Crystal  Symmetry  Case  Method  Result  expt.
Ni5Fe7  Cmmm  -  PBEsol+DMFT at 600 K with a fixed double counting  magnetic-ion character at the poorer band edge in DMFT, set to 0 if gapless or if a wide band determines the gap 0.00 %; mean long-time local moment on iron in dynamical mean-field theory 2.07 μB  -
Ga3IrEu2  Cm  -  r²SCAN  calculated band-gap energy 0.00 eV  Ga3IrEu2 (P63/mmc): band gap 0 eV (metallic, no gap)
KSn3As3  Pnma  -  HSE  calculated band-gap energy 0.87 eV  -
Zn2SiTe4  I-4  -  r2SCAN+rVV10  incompressibility 40 GPa  -
rhombohedral AlBiO3  -  -  r²SCAN  calculated band-gap energy 3.45 eV  -
alpha-manganese(II) molybdate  -  double counting: following, bands: r2scan, kelvin: 600  r2SCAN+DMFT at 600 K  magnetic-ion character at the poorer band edge in DMFT, set to 0 if gapless or if a wide band determines the gap 3 %  -
olivine cobalt(II) orthosilicate  -  -  r2SCAN+U  calculated smallest direct band-gap energy Eg,dir 2.99 eV  -
FeScP  Pnma  -  r²SCAN  net magnetic moment μ 0.67 μ_B/atom  -